First-principles data

| Compound | Space group | Case | Theory | Remark | Result | measured |
|---|---|---|---|---|---|---|
| Nb₆RuAu | Pm-3, cubic | Cu dopant on a Ru site, site fraction 1/4 | MACE-MPA-0 (machine-learned potential) | - | energy of substitution 1.11 eV | - |
| SnPt₂SSe₅ | P3m1, trigonal | neutral vacancy on the S sublattice, 36-atom host supercell, chemical potentials taken from the elemental phases | r²SCAN+D3(BJ) | - | E_form 2.20 eV | - |
| Ca₂GaAl₂ | C2/m, monoclinic | - | PET-OMat-S (machine-learned potential) | - | lowest zone-center optical phonon frequency (negative if imaginary) 85.54 cm-1 | - |
| WMoS₃Te | Pm, monoclinic | two-dimensional (2D) nanosheet, 2-layer-thick film | rev-vdW-DF2 | - | effective mass of electrons 0.63 m_0 | - |
| Ba₃LaS₄ | P2/c, monoclinic | neutral vacancy on the Ba sublattice (site 2 of 3), 32-atom host supercell, chemical potentials taken from the elemental phases | r2SCAN meta-GGA | - | E_form 2.26 eV | - |
| RbNbCl₆ | R-3, rhombohedral | - | PET-OMAD-S (machine-learned potential) | - | Voigt–Reuss–Hill shear modulus 4.49 GPa; aggregate Young's modulus Y (VRH) 11.51 GPa; C11 12.21 GPa; C12 5.27 GPa; C13 5.95 GPa; C33 24.72 GPa | - |
| IrRh6Zn | P4/mmm | Ru substituting for Rh (next to 4 Ir and 8 Rh), 1 in 24 | HSE06 hybrid DFT | - | electronic DOS in a window of about ±0.4 eV centered on the Fermi energy 0.635 states/eV per atom | - |
| GaAl₄N₅ | I4/m, tetragonal | (110) face, 9.1 Å slab | r2SCAN meta-GGA | - | specific surface energy 2.14 J/m² | - |
| Sc₈InS₄ | I4/m, tetragonal | (101) face, 3.4 Å slab | r2SCAN meta-GGA | - | workfunction 3.08 eV | - |
| Ti₂Cr₂AlC₃ | P6₃/mmc, hexagonal | Hf dopant on a Ti site, 25% Hf doping | BLYP | - | electronic DOS in a window of about ±0.4 eV centered on the Fermi energy 0.567 states/eV per atom; degree of spin polarisation around EF 24.09 %; total spin moment per cell 4.213 Bohr magnetons; largest on-site spin moment 1.124 Bohr magnetons | - |
| Zr₃Zn₄In₂ | C2/m, monoclinic | - | MACE-MPA-0 (machine-learned potential) | - | cell volume per atom 18.9 Å³/atom | - |
| Y₂CoInGa | Cm, monoclinic | - | GGA-PBEsol | - | ΔEf -0.47 eV/atom | - |
| Hg₆ZnSe₃Te₄ | Cm, monoclinic | neutral antisite Se on the Hg sublattice (site 5 of 6), supercell of 42 atoms | GGA-PBEsol | - | calculated HOMO-LUMO energy gap ΔEHL 0.000 eV | - |
| Mo₂Se₃Te | C2/m, monoclinic | two-dimensional (2D) nanosheet, 2-layer-thick film | r2SCAN meta-GGA | - | calculated E_gap 1.14 eV | Mo2Se3Te (alloy, P63/mmc): optical gap 1.42 eV (1 layer, photoluminescence peak) |
| SrCaTe4 | P4/nbm | - | HSE06 hybrid DFT | - | ΔEf -1.24 eV/atom | - |
| HgZn₃Te₄ | P1, triclinic | Se dopant on a Te site (site 4 of 4), site fraction 1/16 | r²SCAN+D4 | - | calculated largest eigenvalue gap in the neighborhood of the Fermi level 1.013 eV; calculated HOMO-LUMO energy gap ΔEHL 1.013 eV | - |
| Rb₂SeF₄Br₂ | I4/mmm, tetragonal | Ba dopant on a Rb site, site fraction 1/8 | mBEEF | - | calculated largest eigenvalue gap in the neighborhood of the Fermi level 1.699 eV; calculated HOMO-LUMO energy gap ΔEHL 0.000 eV | - |
| Co₂Cu₅ | R-3m, rhombohedral | (11-20) face, 3.7 Å slab | DFT-LDA | - | calculated E_gap 0.00 eV | - |
| MgTiCuIn | P4mm, tetragonal | (110) face, 10.7 Å slab | r²SCAN+rVV10 | - | specific surface energy 1.38 J/m² | - |
| Ge₄TeSe₃ | Pm-3m, cubic | - | DFT-LDA | - | Debye temperature derived from elastic moduli 334.6 K | - |
| In2Ga4PAs5 | P3m1 | neutral Ga vacancy (site 4 of 4), 36-atom cell, from the pure elements | HSE06 hybrid DFT | doubtful: it includes the strain energy of another functional's geometry | E_form 3.02 eV | - |
| Mg2Cu3P | P63/mmc | - | PET-OMat-S (machine-learned potential) | - | C44 40.23 GPa; νH 0.298; vL (polycrystal) 5.429 km s⁻¹; aggregate shear-wave velocity VS 2.913 km s⁻¹; Debye temperature derived from elastic moduli 399.2 K | - |
| distrontium copper trioxide | Immm, orthorhombic | vanadium dopant on a Sr site, site fraction 1/10 | r2SCAN meta-GGA | - | degree of spin polarisation around EF -48.73 %; total spin moment per cell 2 Bohr magnetons; largest on-site spin moment 0.504 Bohr magnetons | - |
| Mg₄AuCu₂Ga | C2/m, monoclinic | - | DFT-LDA | - | electronic DOS in a window of about ±0.4 eV centered on the Fermi energy 0.288 states/eV per atom | - |